We ran DD-r²SCANH on LiNbO3-type LiTaO3 ((0001) plane strained biaxially by +1.5%) and found that its computed E_gap is 5.87 eV. In the lab, unstrained LiTaO3 (R3c) shows a band gap of 4.8 eV (powder, UV-vis diffuse reflectance).

When orthorhombic Sr2SiO4 (No. 70) is calculated with DFT-HSE06, the computed E_gap is 5.67 eV.